First-principles data

compound  space group  method  remark  result  experiment
tetragonal BaAg₂Se₂  I4₁/amd  HSE  -  ρ_calc 5.623 g/cm³; ⟨d_NN⟩ 2.648 Å; a 6.647 Å; unit-cell edge length c 13.66 Å; average Se-site bond length (2 nearest neighbors) 2.495 Å  -
orthorhombic InSn  Pmmn  GGA-PBEsol  -  ρ_calc 7.489 g/cm³  -
tetragonal Pb₃HgTe₄  P4/mmm  r²SCAN  -  ρ_calc 8.290 g/cm³; ⟨d_NN⟩ 3.187 Å; a 4.548 Å; unit-cell edge length c 12.90 Å; average Hg-site bond length (6 nearest neighbors) 3.201 Å  -
orthorhombic V₅Al  Cmmm  r²SCAN  -  ρ_calc 5.743 g/cm³; ⟨d_NN⟩ 2.514 Å; a 4.321 Å; b 12.36 Å; unit-cell edge length c 3.049 Å; mean first-shell distance at the V site 2.746 Å  -
NaLiCdI4  P2/m  r²SCAN  -  ρ_calc 4.500 g/cm³; ⟨d_NN⟩ 3.042 Å; a 7.482 Å; b 4.342 Å; unit-cell edge length c 7.813 Å; β (conventional cell) 109.1 degrees  -
monoclinic CsAgO₂  C2/c  r²SCAN  -  ρ_calc 4.609 g/cm³; ⟨d_NN⟩ 2.255 Å; a 7.148 Å; b 9.880 Å; unit-cell edge length c 5.826 Å; β (conventional cell) 107.2 degrees  -
tetragonal YOs₂GeAs  I4mm  r²SCAN  -  ρ_calc 11.58 g/cm³; ⟨d_NN⟩ 2.592 Å; a 4.238 Å; unit-cell edge length c 9.847 Å; average Os-site bond length (4 nearest neighbors) 2.434 Å  -
SrCa3Ag6In2  R3m  r²SCAN  -  ρ_calc 6.400 g/cm³; ⟨d_NN⟩ 3.052 Å; a 5.862 Å; unit-cell edge length c 28.37 Å; average In-site bond length (6 nearest neighbors) 2.907 Å  -
monoclinic SiSeH₂  Cm  rVV10  -  ρ_calc 2.274 g/cm³; ⟨d_NN⟩ 1.627 Å; a 6.178 Å; b 3.567 Å; β (conventional cell) 108.1 degrees; average Se-site bond length (3 nearest neighbors) 2.504 Å  -
orthorhombic NaLiO  Cmmm  HSE  -  ρ_calc 2.036 g/cm³; ⟨d_NN⟩ 1.999 Å; mean Li–neighbor distance (3 nearest neighbors) 1.963 Å; mean Na–neighbor distance (3 nearest neighbors) 2.240 Å  -
monoclinic barium tellurite  P2₁/m  r²SCAN  -  ρ_calc 5.537 g/cm³; ⟨d_NN⟩ 2.048 Å; a 4.638 Å; b 5.937 Å; unit-cell edge length c 7.101 Å; β (conventional cell) 106.3 degrees  a = 4.633, b = 5.943, c = 7.104 Å (X-ray diffraction, on the paper's own axes)
LaRu2In2C  P4/mmm  r²SCAN  -  ρ_calc 8.781 g/cm³; ⟨d_NN⟩ 2.471 Å; a 4.195 Å; unit-cell edge length c 6.262 Å; average In-site bond length (5 nearest neighbors) 2.733 Å  -
tetragonal TiZn₂Sb  P4/mmm  r²SCAN  -  ρ_calc 7.314 g/cm³; ⟨d_NN⟩ 2.866 Å; a 4.054 Å; unit-cell edge length c 4.150 Å; average Zn-site bond length (12 nearest neighbors) 2.889 Å  -
rhombohedral Pb₅Se₃Te₂  R3m  r²SCAN  -  ρ_calc 6.179 g/cm³; ⟨d_NN⟩ 2.920 Å; a 4.279 Å; unit-cell edge length c 77.68 Å; average Pb-site bond length (4 nearest neighbors) 3.097 Å  -
rhombohedral SnZn₃SeTe₃  R3m  GGA-PBEsol  -  ρ_calc 6.274 g/cm³; ⟨d_NN⟩ 2.667 Å; a 4.142 Å; unit-cell edge length c 41.50 Å; mean first-shell distance at the Zn site 2.789 Å  -
trigonal Cd₂STe  P3m1  GGA-PBEsol  -  ρ_calc 5.447 g/cm³; ⟨d_NN⟩ 2.600 Å; a 4.352 Å; unit-cell edge length c 7.147 Å; average Cd-site bond length (4 nearest neighbors) 2.676 Å  -
tetragonal Ca₂AgIn  P4/mmm  r²SCAN  -  ρ_calc 4.702 g/cm³; ⟨d_NN⟩ 3.236 Å; average Ag-site bond length (8 nearest neighbors) 3.204 Å  -
monoclinic Sn₂ZrSe₅Te  Cm  r2SCAN+D3(BJ)  -  ρ_calc 5.734 g/cm³; ⟨d_NN⟩ 2.718 Å; a 14.24 Å; b 3.854 Å; unit-cell edge length c 9.327 Å; β (conventional cell) 105.6 degrees  -
trigonal CaGaPO  P3m1  r²SCAN  -  ρ_calc 3.644 g/cm³; ⟨d_NN⟩ 2.110 Å; a 3.776 Å; unit-cell edge length c 5.786 Å; average Ca-site bond length (3 nearest neighbors) 2.323 Å  -
monoclinic Zn₄Sn₂TeSe₅  C2/m  r²SCAN  -  ρ_calc 6.347 g/cm³; ⟨d_NN⟩ 2.712 Å; a 20.76 Å; b 3.970 Å; unit-cell edge length c 6.870 Å; β (conventional cell) 109.3 degrees  -
Ni2C  I4/mcm  r²SCAN  doubtful: two programs disagree under PBEsol  ρ_calc 8.266 g/cm³  -
TiNiCuAl  P-6m2  r²SCAN  -  ρ_calc 6.084 g/cm³; ⟨d_NN⟩ 2.442 Å; a 4.055 Å; unit-cell edge length c 7.554 Å; mean first-shell distance at the Ti site 2.709 Å  -
monoclinic sodium hydrosulfide  P2₁/m  HSE  -  ρ_calc 1.793 g/cm³; ⟨d_NN⟩ 1.774 Å; a 3.930 Å; b 4.486 Å; unit-cell edge length c 5.978 Å; β (conventional cell) 99.78 degrees  a = 3.916, b = 4.454, c = 5.938 Å (4 K, neutron powder diffraction, on the paper's own axes); NaHS (R-3m): density = 1.79 g/cm³ (given as specific gravity)
rhombohedral GaB₄P₅  R3m  r²SCAN  -  ρ_calc 3.371 g/cm³; ⟨d_NN⟩ 1.995 Å; a 3.322 Å; unit-cell edge length c 41.42 Å; average Ga-site bond length (4 nearest neighbors) 2.234 Å  -